Simulation summary

## CoNi12Ag3 [P4/mmm]
r2SCAN results
magnetization M: 0.59 μ_B/atom

## TiPtO4 [Immm]
r2SCAN results
reciprocal of the direction-averaged inverse hole effective mass: 1.315 m_0

## ScNiGa [P-62m], -1.5% uniaxial strain along [1-100]
r2SCAN results
remark: doubtful
electronic density of states near the Fermi level (within about 0.2 eV): 0.672 states/eV per atom
elastic strain energy: 1.238 meV per atom

## CS14 [R-3m], +3% biaxial strain in the (0001) plane
LDA results
electron effective mass: 0.75 m_0

## Co4AuSn5 [P4/mmm]
r2SCAN results
remark: doubtful: two programs disagree under PBEsol
refractive index n (λ = 589 nm): 3.104
k (589 nm): 3.764
k (193 nm): 2.665

## C18H10O4 [P-1]
r2SCAN+D3(BJ) results
frequency of the lowest Γ-point optical mode (negative values denote imaginary frequencies): 53.24 cm⁻¹

## ZrTaNbMoS8 [Pmm2]
PBEsol results
remark: doubtful: a missing or small moment may come from starting with too little spin, or none
electronic density of states near the Fermi level (within about 0.4 eV): 0.516 states/eV per atom
maximum spin magnetic moment on a single atom: 0.000 μ_B

## B6NP4As [P3m1]
TM results
volume: 10.9 A^3/atom

## NdOI [P4/nmm]
rev-vdW-DF2 results
electronic density of states near the Fermi level (within about 0.2 eV): 1.721 states/eV per atom
spin polarization P close to the Fermi level: 100 %
maximum spin magnetic moment on a single atom: 2.872 μ_B

## chalcopyrite ZnSiAs2 [I-42d], -2.4% biaxial strain in the (110) plane
HSE06 results
calculated bandgap: 1.50 eV
expt.: unstrained ZnSiAs2 (I-42d): band gap = 1.7 eV

## Co4Ru5 [I4/mmm], -1% uniaxial strain along [110]
LDA results
electronic density of states near the Fermi level (within about 0.2 eV): 1.227 states/eV per atom

## Ti4AuC2As [P-6m2]
PBEsol results
formation energy: -0.83 eV per atom

## y-yttrium pyrosilicate, -1% biaxial strain in the (010) plane
MACE-MPA-0 (machine-learned potential) results
volume: 13.2 A^3/atom
expt.: unstrained Y2Si2O7 (P21/m): volume = 12.79 Å³/atom (diffraction)

## 1T-platinum(IV) sulfide [P-3m1], +6.75% shear strain between [11-20] and [0001]
GFN1-xTB (tight binding) results
remark: doubtful: it relaxed to a cell whose proportions differ from the given one's by over 8%
calculated bandgap: 0.00 eV
expt.: unstrained PtS2 (P-3m1): band gap = 0.95 eV

## YFeC2 [Cc]
r2SCAN results
electronic density of states near the Fermi level (within about 0.2 eV): 0.481 states/eV per atom

## WPt4Ir3 [I4/mmm]
r2SCAN results
ρ: 21.47 g/cc
average distance from each atom to its closest neighbor: 2.729 angstrom
lattice parameter along the a axis: 3.898 angstrom
cell parameter along the c axis: 15.69 angstrom
average nearest-neighbor distance at the 12-coordinate Ir site: 2.772 angstrom

## Sr2PdLiAs2 [Pmmn]
MACE-MPA-0 (machine-learned potential) results
polycrystalline shear wave velocity: 2.294 km/s
θD^el: 264.0 K

## La4In5Se13 [Pbam]
r2SCAN results
volume: 27.2 A^3/atom

## ScCdGa [P-6m2], on the lattice of ScAgGa
r2SCAN results
power reflection coefficient at 589 nm: 48.05 %
refractive index n (λ = 589 nm): 3.032
k (589 nm): 2.662
refractive index n (λ = 193 nm): 0.842
k (193 nm): 2.303

## Pb2Mg2SSe3 [P4mm], +1.5% biaxial strain in the (110) plane
r2SCAN results
reciprocal of the direction-averaged inverse hole effective mass: 0.287 m_0
elastic strain energy: 3.798 meV per atom
average of the two in-plane principal stresses (tension taken as positive): 1.594 GPa

## Ba3BiAs4 [Immm]
r2SCAN results
maximum distance from As to its first-shell neighbors: 2.448 angstrom

## Pd3Pt2Ni3 [R3m]
r2SCAN results
electronic density of states near the Fermi level (within about 0.2 eV): 0.599 states/eV per atom
spin polarization P close to the Fermi level: -31.45 %
maximum spin magnetic moment on a single atom: 1.077 μ_B

## Mg7Cd [P-6m2]
MACE-MPA-0 (machine-learned potential) results
C44: 17.86 GPa
Hill-averaged Poisson ratio: 0.293
polycrystalline longitudinal sound velocity: 4.894 km/s
polycrystalline shear wave velocity: 2.647 km/s
θD^el: 311.9 K

## molybdenum mononitride (MoN) [P6_3/mmc]
WC results
electronic density of states near the Fermi level (within about 0.2 eV): 0.391 states/eV per atom